First-principles data

PBE+D3(BJ) predicts that 6H-SiC (P63mc) (+3% uniaxial strain along [0001]) has a conduction-band effective mass of 0.67 mₑ. Experimentally, unstrained SiC (6H, P63mc) has an electron mass of 0.61 m_e. DFT (PBEsol) gives the hafnium zirconium nitride Hf₃ZrN₄ (Pm3̄m, no. 221) a lowest zone-center optical phonon frequency (negative if imaginary) of 146.4 cm⁻¹, an EPC constant λ of 0.689 and an electron mean free path at 300 K of 6.151 nm. rSCAN gives LiAlSi (F-43m) an enthalpy of formation of -0.27 eV per atom. r2SCAN meta-GGA predicts that the Al-Cu compound AlCu (R3̄m, no. 166) has a DOS within ~0.2 eV of E_F of 0.295 states/eV per atom, an avg. Fermi velocity v_F of 9.537 10⁵ m/s, an unscreened plasma energy averaged over polarisation directions of 8.174 eV, an in-plane Drude plasma frequency of 8.550 eV, an intraband plasma energy for polarisation parallel to the c axis of 7.364 eV and an orientation-averaged ρλ product of 7.971 10⁻¹⁶ Ω m². DFT-LDA predicts that half-Heusler TaRuSb has a volume per atom of 18.8 Å3/atom. PBE+D3(BJ) gives the cadmium zinc oxide CdZn₃O₄ (P4̄3m, no. 215) (remark: without LO-TO splitting) an ω_max(Γ) of 534 cm⁻¹. CHGNet 0.3.0 (machine-learned potential) predicts that δ-titanium hydride has a lowest zone-center optical phonon frequency (negative if imaginary) of 599.8 cm⁻¹. r2SCAN meta-GGA predicts that the barium aluminum silicide BaAlSi (P6̄m2, no. 187) (keeping the BaAlGe lattice) has a resistivity ρ at 300 K of 79.6 micro-ohm cm. PET-OMAD-S (machine-learned potential) predicts that the Re-Ga compound Re₃Ga (Pm3̄n, no. 223) (remark: without LO-TO splitting) has an ω_max(Γ) of 236 cm⁻¹. DFT-LDA gives fcc Ca (Fm-3m) a DOS within ~0.4 eV of E_F of 1.229 states/eV per atom, a G_H of 7.70 GPa, a VRH Young's modulus of 20.35 GPa, an elastic modulus C11 of 23.79 GPa, an elastic modulus C12 of 16.65 GPa and an elastic modulus C44 of 12.80 GPa. Experiment gives it a shear modulus of 7.85 GPa (0 K), a Young's modulus of 20 GPa (fcc), a C11 of 28 GPa, a C12 of 18.22 GPa (inelastic neutron scattering) and a C44 of 16 GPa. DFT-LDA gives the indium aluminum nitride In₂AlN₃ (I4̄m2, no. 119) a conduction-band effective mass of 0.10 mₑ. PBE0@PBE gives CaC2-I (I4/mmm) (+1.5% uniaxial strain along [110]) a theoretical minimum direct energy gap of 4.499 eV. DFT (PBEsol) predicts that ZnO (zinc oxide) (+1.5% uniaxial deformation along [0001]) has an average transverse strain of -0.512 %. DFT-LDA gives rock-salt CaO (Fm-3m) (+1.6% uniaxial strain along [111]) a theoretical energy band gap of 3.45 eV. When unstrained CaO (NaCl type, Fm-3m) is measured, the band gap is 7.0 eV (approximate value). PBE+D3(BJ) gives GaAlO3 (R3m) (+0.5% biaxial strain in the (0001) plane) an elastic modulus C13 of 91.31 GPa, an elastic modulus C33 of 67.44 GPa, an elastic modulus C44 of 52.97 GPa, a total energy per atom referenced to zero strain of 0.490 meV atom⁻¹, an average of the two in-plane principal stresses (tension taken as positive) of 1.135 GPa and a Poisson's ratio (Voigt–Reuss–Hill average) of 0.317. DFT (PBE) gives rock-salt AgBr (Fm-3m) a volume per atom of 24.6 Å3/atom. In experiments on AgBr (Fm-3m), the volume is 24.04 Å³/atom (diffraction). PET-OMAD-S (machine-learned potential) gives In2AlSb3 (I-4m2) (remark: without LO-TO splitting) an ω_max(Γ) of 306 cm⁻¹. LDA (VWN) predicts that Heusler TiCu2In (Fm-3m) has a DOS within ~0.2 eV of E_F of 0.482 states/eV per atom and an avg. Fermi velocity v_F of 4.429 10⁵ m/s. DFT (PBE) gives CdTe (cadmium telluride) (biaxially strained by -0.5% in the (001) plane) a conduction-band effective mass of 0.06 mₑ. Measurements on unstrained CdTe (F-43m) find an electron mass of 0.11 m_e (298 K). DFT (PBEsol) predicts that YLi₂B₂C (I4/mmm, no. 139) has a D_calc of 3.014 g/cc, a mean nearest-neighbour distance of 1.927 Å, a lattice parameter a of 3.525 Å, a lattice parameter c of 12.10 Å and a Li-site bond length averaged over the 4 nearest neighbours of 2.366 Å. DFT (PBEsol) predicts that HfZr3N4 (P-6m2) has a lowest zone-center optical phonon frequency (negative if imaginary) of 107.2 cm⁻¹, a ρ_ph(300 K) in the ab plane of 27.56 micro-ohm cm, a ρ_c (phonon-limited, 300 K) of 7.355 micro-ohm cm, an EPC constant λ of 0.353 and an electron mean free path at 300 K of 9.439 nm. r2SCAN meta-GGA predicts that the Ti-Ga compound TiGa₂ (I4/mmm, no. 139) (keeping the TiAl₂ lattice) has a DOS within ~0.2 eV of E_F of 0.431 states/eV per atom, an avg. Fermi velocity v_F of 5.013 10⁵ m/s, an unscreened plasma energy averaged over polarisation directions of 4.824 eV, an in-plane Drude plasma frequency of 5.157 eV, an intraband plasma energy for polarisation parallel to the c axis of 4.080 eV and an orientation-averaged ρλ product of 13.42 10⁻¹⁶ Ω m². DFT (PBE) gives KLuS2 (R-3m) a theoretical energy band gap of 2.23 eV. In the lab, it shows an optical gap of 4.03 eV (at room temperature, by photoluminescence excitation, on Eu-doped single-crystalline platelets). PET-OMAD-S (machine-learned potential) predicts that ilmenite-type magnesium metagermanate has a G_H of 94.89 GPa, a VRH Young's modulus of 240.8 GPa, an elastic modulus C11 of 347.8 GPa, an elastic modulus C12 of 134.4 GPa, an elastic modulus C13 of 87.16 GPa and an elastic modulus C33 of 272.6 GPa.